First-principles data

With DFT (r2SCAN), we obtain for Sn2KCl5 in I4/mcm, #140 a calculated minimum direct band gap of 3.358 eV.

Calculations on Al4NiRhRu2 in R-3m, #166 (-1% uniaxial strain along [0001]) with PET-OMat-S (machine-learned potential) yield a strain energy E_s of 1.223 meV per atom and a tension-positive uniaxial stress of -3.032 GPa.

With DFT-PBEsol, we obtain for AlNb in Cmme, #67 (on the lattice of WAl) an electronic DOS in a window of about ±0.2 eV centered on the Fermi energy of 0.426 states/eV per atom and a mean Fermi velocity ⟨v_F⟩ of 5.619 10⁵ m/s.

Calculations on Li2HfVO4 in P4/mmm with DFT-PBEsol yield a calculated band-gap energy of 0.00 eV.

Calculations on GaAl5P6 in Cm with DFT-PBEsol yield a calculated band-gap energy of 1.45 eV.

Experimentally, unstrained NbN (P63/mmc) has a volume of 10.55 Å³/atom (diffraction). Calculations on anti-NiAs-type NbN (+2.4% uniaxial strain along [0001]) with DFT-PBEsol yield a mean atomic volume of 10.6 Å³/atom.

In experiments on TiO2 (phase not stated), the formation enthalpy is -938.7 kJ/mol (298 K). Calculations on cubic TiO2 in Fm-3m, #225 with WC (remark: doubtful: it includes the strain energy of another functional's geometry) yield a formation energy of -2.86 eV per atom.

Calculations on InAlAsSb in Pmm2 (+1% biaxial strain in the (001) plane) with PET-MAD-S 1.6 (machine-learned potential) (remark: without LO-TO splitting) yield a highest phonon wavenumber at q = 0 (without LO–TO splitting) of 322 cm⁻¹.